Compound & Space group & System & experimental value & Theory & Remark & Result \\
\hline
ordered In$_{0.75}$Ga$_{0.25}$Se & - & 2D slab, uniaxially strained in-plane by +4.8%, normal to a shortest lattice vector, remaining dimensions unchanged & - & DFT-PBE & - & average nearest-neighbor distance 2.631 angstrom; geometric thickness (center to center of the outermost atoms) 5.246 angstrom; minimum first-shell coordination distance d$_{min}$ of Se 2.555 angstrom; maximum first-shell bond length around selenium 2.761 angstrom \\
Pb$_2$MoO$_5$ & No. 12 & - & - & HSE06@PBE & - & computed E$_g$^dir 4.200 eV \\
HfNb$_3$O$_8$ & No. 21 & - & - & DFT-r2SCAN & - & ΔE$_f$ -2.96 eV per atom \\
SrGaGeH & No. 156 & - & - & PET-OMAD-S (machine-learned potential) & without LO-TO splitting & highest-frequency Γ mode without LO–TO splitting 1117 cm⁻¹ \\
WReS$_4$ & - & 2D slab & - & DFT-r2SCAN & - & workfunction 4.19 eV \\
La$_3$InC & No. 221 & - & - & revPBE & - & ΔE$_f$ -0.37 eV per atom \\
B1 ScN & - & under +2.25% shear between [001] and [110] & - & DFT-PBE & - & average nearest-neighbor distance 2.259 angstrom; minimum first-shell coordination distance d$_{min}$ of N 2.259 angstrom; maximum first-shell bond length around nitrogen 2.259 angstrom \\
Nb$_2$Ti$_3$N$_5$ & No. 139 & +1% [100] uniaxial strain & - & DFT-r2SCAN & - & cell parameter along the c axis 21.54 angstrom; density 6.566 g/cm^3; average nearest-neighbor distance 2.131 angstrom; minimum first-shell coordination distance d$_{min}$ of N 2.083 angstrom; maximum first-shell bond length around nitrogen 2.180 angstrom; mean transverse strain ε$_{trans}$ -0.265 % \\
CdGe$_2$SiS$_5$ & No. 8 & - & - & HSE06@PBE & - & computed electronic band gap 0.64 eV \\
rock-salt TiN & Fm-3m & - & volume 9.51 Å³/atom (diffraction) & DFT-PBE & - & volume per atom 9.6 Å³ per atom \\
Ba$_3$TiO$_5$ & No. 140 & - & - & SevenNet-0 (machine-learned potential) & - & volume per atom 18.4 Å³ per atom \\
PbSe & - & 2D slab, uniaxial ΔL/L$_0$ = +1% along the in-plane direction orthogonal to a shortest lattice vector & - & DFT-r2SCAN & - & electron affinity 3.04 eV \\
ordered Sn$_{0.25}$Ge$_{0.125}$Si$_{0.625}$ & No. 8 & - & - & GFN1-xTB (tight binding) & - & volume per atom 24.3 Å³ per atom \\
ordered MoS$_{1.5}$Se$_{0.5}$ & - & 2D slab, biaxial in-plane strain ε = +0.5% & - & DFT-PBEsol & doubtful & directionally averaged hole effective mass (harmonic mean) 0.580 m_e \\
Pd$_3$Au & No. 139 & - & - & DFT-PBE & - & near-Fermi-level density of states (DOS, window half-width ≈ 0.2 eV) 1.405 states/eV per atom \\
chalcopyrite AgGaS$_2$ & - & - & C33 75.8 GPa (chalcopyrite, Brillouin scattering), C44 24.1 GPa (tetragonal, single crystal, 298 K), Poisson's ratio 0.37, Debye temperature 255 K & DFT-PBEsol & - & C33 85.53 GPa; C44 26.95 GPa; Poisson's ratio (Hill) 0.363; polycrystalline P-wave velocity 4.608 km s⁻¹; transverse acoustic velocity v$_T$ in polycrystalline form 2.137 km s⁻¹; Debye temperature (elastic) 260.1 K \\